First-principles data

Pb4Ge3Sn (Cm); MACE-MPA-0 (machine-learned potential) (remark: doubtful: it relaxed to a cell whose proportions differ from the given one's by over 8%); lowest optical phonon at the zone centre (negative if imaginary) 13.93 cm⁻¹
InSbTeO6 (P312, #149); GGA-PBEsol (remark: doubtful); mean electronic relative permittivity 5.702; long-wavelength refractive index (mean over directions) 2.388
Be2Zn3S4Se (I-4m2), +2.4% shear strain between [100] and [001]; GW (G₀W₀@r2SCAN); calculated band gap 4.18 eV
Cs2SrMg2S4 (C2/m); r2SCAN meta-GGA; calculated smallest direct gap 3.329 eV
Cd2SnSe4 (I-42m, #121); PET-OMat-S (machine-learned potential); formation energy -0.50 eV/atom
RbKBaSrI6 (R3, #146); MACE-MPA-0 (machine-learned potential); elastic Debye temperature 95.65 K
CoPb2I6 (C2/m, #12); rVV10; volume 39.4 Å³/atom
Mg3Cd2HgTe6 (P3m1, #156); r2SCAN meta-GGA; formation energy -0.75 eV/atom
Mo2RuIr5Al4 (I4/mmm, #139), [100] axis strained uniaxially by +0.8%; PET-MAD-S 1.6 (machine-learned potential); lowest optical phonon at the zone centre (negative if imaginary) -109.2 cm⁻¹
Pd2Tl3 (P-3m1, #164), (10-10) plane strained biaxially by -0.8%; PET-OMat-S (machine-learned potential) (remark: without LO-TO splitting); highest zone-center phonon frequency 140 cm-1
CaCo3SnGe (P-6m2, #187); GGA-PBEsol (remark: without LO-TO splitting); highest zone-center phonon frequency 316 cm-1
Ag2CuPS4 (I-4, #82); HSE06 hybrid DFT; mean electron effective mass 0.24 m_e
hafnium monosulfide (HfS) (I41md, #109); GGA-PBEsol (remark: without LO-TO splitting); highest zone-center phonon frequency 360 cm-1
α-NiS (P63/mmc); HSEsol; lowest optical phonon at the zone centre (negative if imaginary) 120.1 cm⁻¹
o-hafnia (Pca21, #29); r2SCAN meta-GGA (remark: without LO-TO splitting); highest zone-center phonon frequency 741 cm-1; vs observed: HfO2 (monoclinic, P21/c): highest zone-centre phonon = 774 cm⁻¹ (highest Raman-active mode, Raman spectroscopy)
ThSi2-type YSi2 (I41/amd); HSE06 hybrid DFT; volume 19.1 Å³/atom; vs observed: YSi2 (P6/mmm): volume = 17.71 Å³/atom (diffraction)
Au3Si (Pmmm, #47); GGA-PBEsol; density of states within about 0.2 eV of the Fermi level 0.294 states/eV per atom; mean Fermi velocity 9.570 10⁵ m/s; Drude plasma energy (mean over directions) 7.014 eV; resistivity times mean free path, ρλ (mean over directions) 10.38 10⁻¹⁶ Ω m²
CaNiC (P42/mmc); SOGGA; elastic constant C33 124.6 GPa; elastic constant C44 33.45 GPa; Poisson's ratio (Hill average) 0.297; longitudinal speed of sound in a polycrystal 6.469 km/s; transverse speed of sound in a polycrystal 3.478 km/s; elastic Debye temperature 465.4 K
La2Zn3Ge (Pmm2); DFT-LDA; formation energy -0.50 eV/atom
SrAu2In (R-3m); SevenNet-0 (machine-learned potential); bulk modulus 49 GPa
InGeSbTe3 (P3m1, #156), keeping the InGeGaTe3 lattice; vdW-DF3-opt1; density of states within about 0.2 eV of the Fermi level 0.176 states/eV per atom
Cu7Ge (Fm-3m, #225), +2.25% shear deformation between [110] and [001]; r2SCAN meta-GGA; phonon-limited resistivity at 300 K 6.4 μΩ cm
VNiPt2 (P4/mmm); WC; net magnetic moment 0.28 μB/atom
Nb3V (Cmcm); HSE06 hybrid DFT; calculated band gap 0.00 eV